We ran HSE06 on Ag2B2Te3S in C2 and found that its volume is 21.9 Å³/atom.
We ran r2SCAN+U+rVV10 on Mn2 O8 V3 in C2/m, no. 12 and found that its volume is 10.9 Å³/atom.
We ran r²SCAN on Ga3 Rb1 in I-4m2, no. 119 and found that its volume is 24.7 Å³/atom.
When Gd1 Te2 in P4/nmm, no. 129 is calculated with r²SCAN, the volume is 29.8 Å³/atom.
When defect chalcopyrite ZnGa$_{2}$S$_{4}$ is calculated with r²SCAN, the volume is 20.9 Å³/atom.
In experiments on B3 Li5 Na4 O9 (C2/c), the volume is 10.00 Å³/atom (diffraction). When B3 Li5 Na4 O9 in C2/c, no. 15 is calculated with r²SCAN, the volume is 10.0 Å³/atom.
When B1 Ba2 Br1 N2 in R-3m, no. 166 is calculated with r²SCAN, the volume is 25.5 Å³/atom.
When Cl1 La2 N1 in R-3m, no. 166 is calculated with r²SCAN, the volume is 22.0 Å³/atom.